| compound | symmetry | case | theory | result | experiment |
|---|---|---|---|---|---|
| HgPbSe₂ | P-6m2, #187 | - | PBEsol0 | calculated minimum direct band gap 0.719 eV | - |
| SnSrO₃ | Pm-3m, #221 | P = 10 GPa | GLLB-SC | calculated electronic band gap 4.53 eV | SnSrO3 (Pnma) at ambient pressure: band gap 3.9 eV (powder, 295 K, UV-Vis-NIR reflectance) |